Computed values

formula & experiment & functional & volume [Å³ per atom] \\
\hline
Heusler SnZrCo2 & volume = 15.13 Å³/atom (diffraction) & r2SCAN meta-GGA & 15 \\